Computed values

compound & space group & case & method & remark & ω_max(Γ) [1/cm] & measured \\
\hline
B1 In1 N2 & R3m & pressurized to 4 GPa & PET-OMat-S (machine-learned potential) & without LO-TO splitting & 1156 & - \\
Ge1 Se2 & - & nanosheet & PET-MAD-S 1.6 (machine-learned potential) & without LO-TO splitting & 302 & - \\
Nb1 P1 & P6̄m2 & -2.25% biaxial strain parallel to (101̄0) & DFT-PBEsol & without LO-TO splitting & 393 & unstrained Nb1 P1 (I41md): highest zone-centre phonon 391 cm⁻¹ (single crystal, Raman at room temperature) \\
Al2 N4 Sc1 Y1 & P4̄2m & - & DFT-PBEsol & without LO-TO splitting & 648 & - \\
Mg2 O6 Sc1 Ta1 & Pmm2 & - & SevenNet-0 (machine-learned potential) & without LO-TO splitting & 832 & - \\
cubic perovskite BaZrO₃ & - & -1.2% biaxial strain parallel to (110) & DFT-PBE & without LO-TO splitting & 504 & unstrained BaZrO3 (cubic perovskite, Pm-3m): highest zone-centre phonon 516 cm⁻¹ (single crystal, infrared reflectivity with Kramers-Kronig analysis) \\
ordered Sn₀.₃₇₅Si₀.₆₂₅ & P4̄3m & - & GFN1-xTB (tight binding) & without LO-TO splitting & 437 & - \\
ZnSnN2 & R-3m & on the lattice of ZnGeN2 & optB88-vdW & without LO-TO splitting & 657 & - \\
Hf1 W1 & Pm3̄m & +2.4% biaxial strain parallel to (110) & DFT-PBEsol & without LO-TO splitting & 163 & - \\
C15 ZrV2 & Fd-3m & -2.4% biaxial strain in the (001) plane & DFT-PBEsol & without LO-TO splitting & 270 & - \\
Hf2ZrGeSe8 & R3m & - & MACE-MPA-0 (machine-learned potential) & without LO-TO splitting & 215 & - \\
Co1 Ni1 Ru2 Si8 & R3m & - & PET-OMat-S (machine-learned potential) & without LO-TO splitting & 357 & - \\